Computed values

DFT (PBEsol) predicts that ZnPt<sub>3</sub>Ca<sub>2</sub> in R-3m, No. 166 has a DOS within ~0.4 eV of E<sub>F</sub> of 0.370 states/eV per atom.

DFT (LDA) predicts that Zn<sub>3</sub>Mg<sub>3</sub>GeO<sub>8</sub> in C2/m, No. 12 has a ΔE<sub>f</sub> of -2.18 eV per atom.

HSE06+D3 gives PNO<sub>2</sub>F<sub>6</sub> in Cmmm, No. 65 (at 2 GPa) a computed E<sub>g</sub> (direct) of 5.558 eV.

PET-MAD-S 1.6 (machine-learned potential) gives AlLaLi<sub>2</sub>Te<sub>4</sub> in P2/m, No. 10 a wavenumber of the lowest-lying optical phonon at the Brillouin zone centre (negative if imaginary) of -49.67 cm-1.

DD-r²SCANH predicts that Mg2CdZn3O6 in P3m1 (+0.8% biaxial strain in the (10-10) plane) has a computed energy gap of 3.90 eV.

AM05 predicts that Rb2ZnBr4 in I4/mmm has a ΔE<sub>f</sub> of -1.54 eV per atom.

DFT (PBEsol) predicts that NbMoTi<sub>2</sub>C<sub>4</sub> in P4mm, No. 99 has a ΔE<sub>f</sub> of -0.64 eV per atom.

HSE12s predicts that Ta2Pd in P4/nmm (at 2 GPa) has a wavenumber of the lowest-lying optical phonon at the Brillouin zone centre (negative if imaginary) of 83.68 cm-1.

DFT (r2SCAN) gives hexagonal lithium peroxide (biaxially strained by -0.8% in the (0001) plane) a volume of 7.8 Å³ per atom. Experimentally, unstrained LiO (P63/mmc) has a volume of 8.47 Å³/atom (diffraction).

r²SCAN+SOC predicts that WV<sub>5</sub>C<sub>3</sub> in P3m1, No. 156 has a DOS within ~0.2 eV of E<sub>F</sub> of 0.521 states/eV per atom.

DFT (PBEsol) gives RuLaK<sub>2</sub>O<sub>6</sub> in Fm-3m, No. 225 a wavenumber of the lowest-lying optical phonon at the Brillouin zone centre (negative if imaginary) of 21.16 cm-1.

DFT (r2SCAN) gives monoclinic AgCuGa2Te3S in No. 8 (under biaxial strain of -1.5% in the (001) plane) a longest Cu–neighbour distance in the first coordination sphere of 2.275 Å and a perpendicular strain ε<sub>⊥</sub> along the (001) normal of 1.787 %.

rVV10 predicts that Sn<sub>2</sub>Hf<sub>3</sub>SSe<sub>9</sub> in P3m1, No. 156 has a computed energy gap of 0.36 eV.

DFT (PBEsol) predicts that K2AcSbSe4 in P2/m has a computed E<sub>g</sub> (direct) of 1.482 eV.

PET-OMAD-S+D3(BJ) (machine-learned potential) gives Mg<sub>4</sub>Si<sub>3</sub>GeN<sub>8</sub> in P1, No. 1 (+1.2% [010] uniaxial strain) a strain energy of 1.059 meV/atom and an axial stress under uniaxial loading (tensile positive) of 2.669 GPa.

SCAN gives In<sub>4</sub>As<sub>3</sub>Sb in R3m, No. 160 a computed energy gap of 0.00 eV.

DFT (LDA) gives TlYGeI<sub>6</sub> in P312, No. 149 a volume of 38.9 Å³ per atom.

DFT (PBEsol) gives Ta2CB in P-6m2 a ΔE<sub>f</sub> of -0.32 eV per atom.

optB88-vdW predicts that GaAl<sub>6</sub>N<sub>3</sub>As<sub>4</sub> in R3m, No. 160 (remark: doubtful: it includes the strain energy of another functional's geometry) has a ΔE<sub>f</sub> of -0.60 eV per atom.

SevenNet-0 (machine-learned potential) gives Mn<sub>5</sub>MgSSe<sub>5</sub> in Cm, No. 8 (remark: not the ground state) a volume of 19.9 Å³ per atom.

MS2 predicts that Cs<sub>2</sub>Te<sub>5</sub> in C2/m, No. 12 has a m<sub>e</sub>* of 0.33 m_e.

Hartree-Fock+SOC gives Sc<sub>2</sub>Na<sub>2</sub>S<sub>3</sub>Te in C2, No. 5 a computed energy gap of 9.51 eV.

DFT (PBEsol) predicts that SnAlSc<sub>6</sub>C<sub>2</sub> in Fm-3m, No. 225 has a DOS within ~0.4 eV of E<sub>F</sub> of 0.343 states/eV per atom, a polycrystalline shear modulus in the Voigt-Reuss-Hill approximation of 89.40 GPa, an isotropic Young's modulus in the Voigt–Reuss–Hill (VRH) scheme of 210.3 GPa, a maximum phonon frequency at Γ (simulation cell) of 542.0 cm-1, a mixing energy relative to Sc<sub>3</sub>AlC and Sc<sub>3</sub>SnC in the Pm-3m structure of -17.08 meV/atom and a Poisson's ratio (Voigt–Reuss–Hill average) of 0.176.

mBEEF predicts that LiSc<sub>2</sub> in P2<sub>1</sub>/m, No. 11 has a computed energy gap of 0.00 eV.